First-principles data

1. Sn2Ca3SrO8 (Pm, monoclinic): rigid-ion Morse (force field) lowest zone-center optical phonon frequency (negative if imaginary) 91.23 cm-1
2. Sn2Ru2LaCa (P4mm, tetragonal), +4.5% equibiaxial strain in (001): PBEsol lowest zone-center optical phonon frequency (negative if imaginary) 67.10 cm-1
3. CuTi5 (Cmmm, orthorhombic): r2SCAN D_calc 5.137 g/cm^3, mean nearest-neighbour distance 2.665 Å, lattice parameter along the a axis 4.534 Å, lattice constant b 14.34 Å, length of lattice vector c 3.011 Å, mean Cu-site bond distance (CN = 8) 2.646 Å
4. LaNi2Mg (R-3m): HSE12s+SOC near-Fermi-level density of states (DOS, window half-width ≈ 0.2 eV) 0.460 states/eV per atom, mean Fermi velocity ⟨vF⟩ 5.077 10⁵ m/s
5. LuCsSeTe (R3m, rhombohedral): r2SCAN electron effective mass 0.45 m0
6. PtTiS2Se2 (P-3m1, trigonal), under 6 GPa pressure: r2SCAN+D3(BJ) near-Fermi-level density of states (DOS, window half-width ≈ 0.2 eV) 0.204 states/eV per atom
7. In2Bi2STe5 (R3m, rhombohedral): HSE06 electron effective mass 0.24 m0
8. SnCdAg2Te4 (I-42m, tetragonal): PET-MAD-S 1.6+D3(BJ) (machine-learned potential) c44 15.27 GPa, Poisson's ratio νH in the Hill approximation 0.394, isotropic aggregate VP 3.081 km s⁻¹, aggregate shear-wave velocity VS 1.289 km s⁻¹, Debye temperature from elastic wave velocities 134.8 K
9. Al (Fm-3m), -2.4% uniaxial strain along [111]: r2SCAN near-Fermi-level density of states (DOS, window half-width ≈ 0.2 eV) 0.345 states/eV per atom, mean Fermi velocity ⟨vF⟩ 15.41 10⁵ m/s, ħω_p (directional average) 12.37 eV, basal-plane Drude plasma energy ħω_p 12.54 eV, Drude plasma energy ħω_p along the c axis 12.02 eV, mean ρ0 × λ over crystal directions 5.418 10⁻¹⁶ Ω m² [experiment: unstrained Al (Fm-3m): plasma energy 14.76 eV (Drude parameter), plasma energy 14.8 eV, plasma energy 15.2 eV (from fit of measured dielectric function to free-electron model, optical), product of resistivity and mean free path 7.6 10⁻¹⁶ Ω m² (single crystal, by Fuchs' model, residual resistivity against thickness)]
10. AuLa2Sb (P4/mmm, tetragonal): r2SCAN near-Fermi-level density of states (DOS, window half-width ≈ 0.2 eV) 0.977 states/eV per atom, mean Fermi velocity ⟨vF⟩ 2.946 10⁵ m/s, ħω_p (directional average) 3.414 eV, basal-plane Drude plasma energy ħω_p 3.434 eV, Drude plasma energy ħω_p along the c axis 3.375 eV, mean ρ0 × λ over crystal directions 18.69 10⁻¹⁶ Ω m²
11. LiBSiS4 (I-4): PBEsol on HSE06 bands + spin-orbit coupling spherically averaged electron mobility μn (300 K) 177.1 cm²/(V s), electron mobility in the ab plane at room temperature 159.9 cm²/(V s), mobility of electrons parallel to the c axis at room temperature 211.5 cm²/(V s), one-third of the trace of the hole mobility tensor at room temperature 95.39 cm²/(V s), in-plane (ab) hole mobility at room temperature 82.65 cm²/(V s), c-axis μp at room temperature 120.9 cm²/(V s)
12. BiMgS2I (C2/m, monoclinic): PBEsol lowest zone-center optical phonon frequency (negative if imaginary) 35.02 cm-1
13. La2In2SiGe3 (P3m1): r2SCAN D_calc 6.325 g/cm^3, mean nearest-neighbour distance 2.777 Å, lattice parameter along the a axis 4.394 Å, length of lattice vector c 11.83 Å, mean bond length at the Si site for 3-fold coordination 2.547 Å, mean bond length at the Ge site for 3-fold coordination 2.641 Å
14. ZrCu2Ga (Fm-3m), -1.5% uniaxial strain along [111]: HSE06 near-Fermi-level density of states (DOS, window half-width ≈ 0.2 eV) 0.239 states/eV per atom, mean Fermi velocity ⟨vF⟩ 9.197 10⁵ m/s, energy relative to the unstrained structure 1.883 meV per atom, longitudinal stress in uniaxial tension (+) or compression (−) -2.825 GPa
15. HfSiC2 (P3m1, trigonal), +0.5% uniaxial deformation along [0001]: r2SCAN computed Eg 1.5 eV
16. Ga2RuLi (Fm-3m, cubic): r2SCAN atomic volume 14 Å3/atom [experiment: volume 14.03 Å³/atom (diffraction)]
17. AlZn2PdY (Imm2, orthorhombic): HSE06 (remark: without LO-TO splitting) top zone-centre optical mode 269 cm-1
18. Au3Ag3Fr2S4 (P-1, triclinic): PBEsol (remark: doubtful: the cell and its end members may not have kept one structure) ΔE_mix vs. P-3m1 FrAg3S2 and P-3m1 FrAu3S2 -10.50 meV per atom
19. PbN3Cl (P21/m, monoclinic), uniaxial [001] strain of +2.4%, laterally clamped: HISS computed Eg 4.1 eV
20. H3F2 (P1, triclinic), under 4.5 GPa pressure: DD-r2SCANH computed min. direct gap 14.86 eV
21. RbIF (I4/mmm): r2SCAN+SOC atomic volume 31 Å3/atom
22. WNbSe2Te2 (P-6m2, hexagonal): optB88-vdW lowest zone-center optical phonon frequency (negative if imaginary) 20.64 cm-1
23. NbAu2 (P6/mmm): LAK near-Fermi-level density of states (DOS, window half-width ≈ 0.2 eV) 0.293 states/eV per atom, mean Fermi velocity ⟨vF⟩ 6.409 10⁵ m/s
24. YPSe4 (P-1): rVV10 isotropic shear modulus μ (Hill approximation) 11.28 GPa, isotropic Young's modulus in the Voigt–Reuss–Hill (VRH) scheme 29.14 GPa, Poisson's ratio νH in the Hill approximation 0.292
25. Cr2MoNbC2 (P4mm, tetragonal): r2SCAN (remark: doubtful) mean nearest-neighbour (NN) separation for chromium 1.933 Å
26. B2NP (P-4m2), at 2 GPa: r2SCAN (remark: without LO-TO splitting) top zone-centre optical mode 928 cm-1
27. cubic Ti2MgO4, +2% uniaxial deformation along [001]: GFN1-xTB (tight binding) near-Fermi-level density of states (DOS, window half-width ≈ 0.4 eV) 1.109 states/eV per atom, energy relative to the unstrained structure 0.521 meV per atom, longitudinal stress in uniaxial tension (+) or compression (−) 0.905 GPa
28. Ga2InAs3 (I-4m2, tetragonal): r2SCAN mean nearest-neighbour distance 2.495 Å, lattice parameter along the a axis 4.102 Å, length of lattice vector c 17.54 Å, mean As-site bond distance (CN = 4) 2.520 Å
29. CN (Pnnm, orthorhombic), +0.5% equibiaxial strain in (010): PBEsol lowest zone-center optical phonon frequency (negative if imaginary) 278.4 cm-1, direction-averaged lattice contribution to the thermal conductivity at room temperature 464.4 W/(m·K), average lattice thermal conductivity of the isotopically pure crystal at room temperature 474.2 W/(m·K)
30. AlGa4In2P7 (Imm2, orthorhombic), -1% uniaxial deformation along [100]: PET-MAD-S 1.6 (machine-learned potential) atomic volume 22 Å3/atom
31. Cd3Mg2S5 (R3m, rhombohedral), -0.75% equibiaxial strain in (0001): PET-OMAD-S (machine-learned potential) energy relative to the unstrained structure 0.762 meV per atom, ⟨σ∥⟩ (tension positive) -0.703 GPa
32. CaSiSeO6 (P312): HISS+SOC (remark: doubtful) direction-averaged hole mass mh (harmonic mean) 3.077 m0